DFT results

triclinic K2MoTeF12 (space group No. 1)
functional: r2SCAN+rVV10
mean atomic volume: 14.6 Å3/atom

triclinic Bi8In3IrTa3SbO28 (space group No. 1)
functional: HSE06
mean atomic volume: 14.2 Å3/atom

orthorhombic ScNi4Si (space group No. 65)
functional: PBEsol
mean atomic volume: 12.4 Å3/atom

tetragonal Li2SrGeS4 (space group No. 121)
functional: r2SCAN
mean atomic volume: 21.1 Å3/atom
experiment: volume 20.73 Å³/atom (293 K, diffraction)